NiMg2F7 [P-1] by r²SCAN+U => E_f -3.0 eV atom⁻¹
Rh2CeP2 [P4/nmm] by r²SCAN => E_f -1.2 eV atom⁻¹
AlVFe2 [I4/mmm], non-spin-polarized by r²SCAN => E_f -0.2 eV atom⁻¹
KSbS3 [Pc] by r²SCAN+rVV10 => E_f -0.6 eV atom⁻¹
Al2Ga3Mn5 [P4/mmm] by r²SCAN => E_f -0.3 eV atom⁻¹
lead(II) bromide [Cmce] by GGA-PBE => E_f -0.9 eV atom⁻¹; vs measured: PbBr2 (PbCl2 type, Pnma): formation enthalpy -66.2 kcal/mol (298 K)
Pt2DySb [P6_3/mmc] by GGA-PBE => E_f -0.9 eV atom⁻¹
Tc3O8Cl2 [C2/m] by r²SCAN+rVV10 => E_f -1.4 eV atom⁻¹
NiTiH [P4/mmm] by r²SCAN => E_f -0.4 eV atom⁻¹
BaHfN2 [P4/nmm] by r²SCAN => E_f -1.6 eV atom⁻¹
Bi3AuCa3Ba2 [P6_3/mcm] by GGA-PBE => E_f -0.9 eV atom⁻¹
2H-NbSe2 [P63/mmc] by r²SCAN+rVV10 => E_f -1.0 eV atom⁻¹
Ir2La3Li3O12 [P1] by r²SCAN => E_f -2.3 eV atom⁻¹
Cs2(BF4)Cl [I4/mcm] by r²SCAN => E_f -3.0 eV atom⁻¹
ThRu2 [Fd-3m] by DFT-LDA => E_f -0.3 eV atom⁻¹; vs measured: formation enthalpy -86.5 kJ/mol (give or take 0.017, by direct synthesis calorimetry)
CsCrCl3 [C2221] by r²SCAN+rVV10 => E_f -1.9 eV atom⁻¹